DFT results

Q: What does SevenNet-l3i5 (machine-learned potential) give for CsKSiF6 (space group F-43m)?
A: The bulk modulus K is 15 GPa.

Q: What does DFT (PBEsol) give for a P-on-N substitution in rock-salt HfN (1 in 16)?
A: The substitutional energy is 3.69 eV.

Task: estimate the MACE-MPA-0 (machine-learned potential) result for K4SeTe (space group R-3m).
Answer: lowest zone-centre optic mode frequency (negative when imaginary) 44.50 1/cm

Task: estimate the DFT (PBE) result for the (11-20) surface of MgCdTe2 (space group R3m) (4.6 Å film).
Answer: E_vac − E_VBM 5.68 eV

Q: What does DFT (PBE) give for PtFe (10-10) (space group #166) (3.9 Å film)?
A: The magnetic moment is 1.77 μ_B/atom.

Task: estimate the DFT (PBEsol) result for HfCo2Si (space group #123).
Answer: lowest zone-centre optic mode frequency (negative when imaginary) 121.5 1/cm

Q: What does HSE06@PBE give for a 2D slab of ordered InBr0.5I0.5 (space group #38) (1 layer) (remark: doubtful)?
A: The E_vac − E_VBM is 5.02 eV.

Q: What does HSE06@PBE give for the (110) surface of HfNF (space group F-43m) (12.7 Å film)?
A: The computed electronic band gap is 4.32 eV.

Q: What does r2SCAN+D3(BJ) give for Br substituting for S (site 1 of 3) in SnGeS3Se (space group P1) (1 in 18) (remark: doubtful: it includes the strain energy of another functional's geometry)?
A: The substitutional energy is 0.58 eV.

Q: What does r2SCAN meta-GGA give for HfTa3C4 (space group #221) (remark: doubtful)?
A: The N(E) within ~0.4 eV of E_F is 0.310 states/eV per atom.

Q: What does r2SCAN meta-GGA give for BaAgAs (space group #194)?
A: The cell volume per atom is 27.8 Å³ per atom.
Experiment gives BaAgAs (P63/mmc) a volume of 27.32 Å³/atom (diffraction).

Task: estimate the DFT (PBE) result for B3 ZnO (110) (9.8 Å film).
Answer: E_vac − E_VBM 5.96 eV
Experiment gives ZnO (P63mc) an ionisation energy of 7.92 eV.

Task: estimate the DFT-LDA result for ordered TiSi0.5Ge0.5 (space group #12).
Answer: polycrystalline shear wave velocity 3.331 km/s and Debye temperature from elastic constants 454.3 K

Task: estimate the DFT (PBE) result for a neutral Rh vacancy defect in spinel MgRh2O4 (28-atom cell, from the pure elements).
Answer: E_f 1.00 eV

Q: What does PBEsol+U give for the (110) surface of NbFeSb (space group F-43m) (16.8 Å film) (remark: doubtful)?
A: The E_vac − E_F is 4.20 eV.

Task: estimate the DFT (PBE) result for B substituting for N in Zr2CN (space group P4/mmm) (1 in 8).
Answer: substitutional energy 2.60 eV